According to PET-OMat-S (machine-learned potential), hexagonal GaAuLa (space group P6$_{3}$/mmc) has a volume of 24 Å³ per atom.
At the r²SCAN level, trigonal AlGa$_{2}$N$_{3}$ (space group P3m1) (ε$_{biax}$ = +3% in the (0001) plane) shows a mean electron effective mass of 0.19 electron masses.
At the r²SCAN level, hexagonal PdLi (space group P-6m2) shows a lowest optical phonon at the zone centre (negative if imaginary) of 190.5 cm⁻¹, a resistivity from phonons at 300 K (in the basal plane) of 2.304 μΩ cm, a resistivity from phonons at 300 K (along c) of 9.590 μΩ cm, an electron-phonon coupling constant λ of 0.113 and an electrons' mean free path at 300 K of 40.86 nm.
At the GGA-PBEsol level, cubic Li$_{3}$Sb shows a volume of 17 Å³ per atom. As measured, it has a volume of 17.75 Å³/atom (diffraction).
At the HSE06@PBE level, rhombohedral ZnSiN$_{2}$ (space group R3m) (-4.5% (0001) biaxial strain, out-of-plane dimension fixed) shows a computed smallest direct gap of 2.693 eV.
At the GGA-PBEsol level, rhombohedral Ba$_{2}$N (space group R-3m) (ε$_{biax}$ = +2% in the (0001) plane) shows a resistivity times mean free path, ρλ (in the basal plane) of 24.36 10⁻¹⁶ Ω m², a resistivity times mean free path, ρλ (along c) of 90.18 10⁻¹⁶ Ω m², an energy relative to the unstrained cell of 4.747 meV/atom and a mean in-plane stress, positive in tension of 1.204 GPa.
According to PBE0@PBE, hexagonal NbNaS$_{2}$ (space group P6$_{3}$/mmc) (ε = -1.5% along [0001], all other strain components zero) has a computed smallest direct gap of 2.662 eV.
According to PBE+D3, rhombohedral CsO$_{3}$Cl (space group R3m) has a formation energy of -1.0 eV per atom. Experiment gives CsO3Cl (R3m) a formation enthalpy of -411.7 kJ/mol (298.15 K, National Bureau of Standards evaluation of thermochemical measurements).
At the PET-OMAD-S (machine-learned potential) level, HfPdSi (space group Pnma) (remark: without LO-TO splitting) shows a highest zone-center phonon frequency of 359 cm⁻¹.
At the PET-OMAD-S (machine-learned potential) level, cubic CdF$_{2}$ (remark: without LO-TO splitting) shows a highest zone-center phonon frequency of 301 cm⁻¹. When it is measured, the highest zone-centre phonon is 315 cm⁻¹ (300 K, Raman scattering).
At the rSCAN level, trigonal HfSiC$_{2}$ (space group P3m1) (remark: without LO-TO splitting) shows a highest zone-center phonon frequency of 800 cm⁻¹.
At the PW91 level, hexagonal ZnSe shows a computed smallest direct gap of 1.194 eV. When it is measured, the band gap is 2.8 eV (wurtzite, 300 K, direct).
According to PBE0@PBE, rhombohedral InNaS$_{2}$ (space group R-3m) has a computed band gap of 3.5 eV. Experiment gives it a band gap of 2.3 eV.
At the GGA-PBEsol level, orthorhombic Pt$_{2}$W (space group Immm) shows a volume of 15 Å³ per atom.
At the GGA-PBEsol level, B1 NbC (+1.6% (001) biaxial strain, out-of-plane dimension fixed) shows a density of states within about 0.2 eV of the Fermi level of 0.376 states/eV per atom, a mean Fermi velocity of 7.946 10⁵ m/s, a Drude plasma energy (mean over directions) of 7.389 eV, a Drude plasma energy (in the basal plane) of 7.380 eV, a Drude plasma energy (along c) of 7.409 eV and a resistivity times mean free path, ρλ (mean over directions) of 7.263 10⁻¹⁶ Ω m².
According to PET-OMAD-S (machine-learned potential), wurtzite CdTe has an elastic Debye temperature of 154.4 K. As measured, CdTe (phase not stated) has a Debye temperature of 158 K (bulk value).
According to GGA-PBEsol, TaNbSi (space group P3m1) has a lowest optical phonon at the zone centre (negative if imaginary) of 137.4 cm⁻¹, a resistivity from phonons at 300 K (in the basal plane) of 20.70 μΩ cm, a resistivity from phonons at 300 K (along c) of 30.97 μΩ cm and an electrons' mean free path at 300 K of 5.949 nm.
At the r²SCAN level, rhombohedral GeTe (ε$_{biax}$ = +1% in the (0001) plane) shows a computed band gap of 0.7 eV. Measurements on unstrained GeTe (R3m) find an optical gap of 0.5 eV.
At the PBEsol+U level, rhombohedral ordered Mg$_{0.5}$Zn$_{0.5}$Se (space group R-3m) (strained +3.38% in shear between [11-20] and [0001]) (remark: doubtful) shows a hole mass (harmonic mean over directions) of 0.512 m_e.
According to PET-OMat-S (machine-learned potential), trigonal CdSi$_{2}$ (space group P-3m1) has a formation energy of 0.3 eV per atom.
According to GGA-PBEsol, trigonal Ga$_{3}$Pt$_{2}$ (space group P-3m1) has a volume of 16 Å³ per atom. Experiment gives it a volume of 15.95 Å³/atom (diffraction).
At the GGA-PBE level, trigonal ordered Sn$_{0.25}$Si$_{0.75}$ (space group P3m1) (ε$_{biax}$ = -1% in the (0001) plane) shows a computed band gap of 0.0 eV.
At the GGA-PBEsol level, cubic CeO$_{2}$ (+2% [111] uniaxial strain) shows a volume of 13 Å³ per atom. Experiment gives unstrained CeO2 (Fm-3m) a volume of 13.20 Å³/atom (diffraction).
According to PW91, cubic ordered KI$_{0.25}$Cl$_{0.75}$ (space group Pm-3m) has a hole mass (harmonic mean over directions) of 1.281 m_e.